Crystal; Space group; Theory; Atomic volume [A^3/atom]; experiment
cubic La3GaBr3; Pm-3m; DFT-PBE; 33.4; volume 32.03 Å³/atom (diffraction)